{"formula": "NaVS2", "sg": "C2/m", "case": "+3% biaxial strain in the (001) plane", "xc": "MACE-MPA-0 (machine-learned potential)", "volume [Å3/atom]": 18.6, "experiment": "unstrained NaVS2 (R3m): volume = 16.98 Å³/atom (diffraction)"}
{"formula": "MoZrHf2N4", "sg": "P-6m2, No. 187", "case": "P-6m2 ordered phase, 14% dissimilar pairs", "xc": "PET-OMAD-S (machine-learned potential)", "volume [Å3/atom]": 11.4}
{"formula": "alpha-VSr2O4", "case": "-1.5% isotropic strain within the (110) plane", "xc": "DFT (r2SCAN)", "volume [Å3/atom]": 12.9, "experiment": "unstrained VSr2O4 (I4/mmm): volume = 13.22 Å³/atom (diffraction)"}
{"formula": "Pb2SbNbO6", "sg": "Amm2, No. 38", "case": "-1% isotropic strain within the (010) plane", "xc": "MACE-MPA-0 (machine-learned potential)", "volume [Å3/atom]": 19.5}
{"formula": "TaYC2", "sg": "R-3m, No. 166", "xc": "PET-MAD-S 1.6 (machine-learned potential)", "volume [Å3/atom]": 13.3}
{"formula": "KNaMgF4", "sg": "I4mm", "xc": "SevenNet-l3i5 (machine-learned potential)", "volume [Å3/atom]": 14.4}
{"formula": "Y2NClI2", "sg": "P-4m2, No. 115", "xc": "SevenNet-l3i5 (machine-learned potential)", "volume [Å3/atom]": 26.2}
{"formula": "wurtzite AlN", "sg": "P63mc", "case": "+0.8% uniaxial strain along [0001]", "xc": "PET-OMat-S (machine-learned potential)", "volume [Å3/atom]": 10.7, "experiment": "unstrained AlN (P63mc): volume = 10.43 Å³/atom (diffraction)"}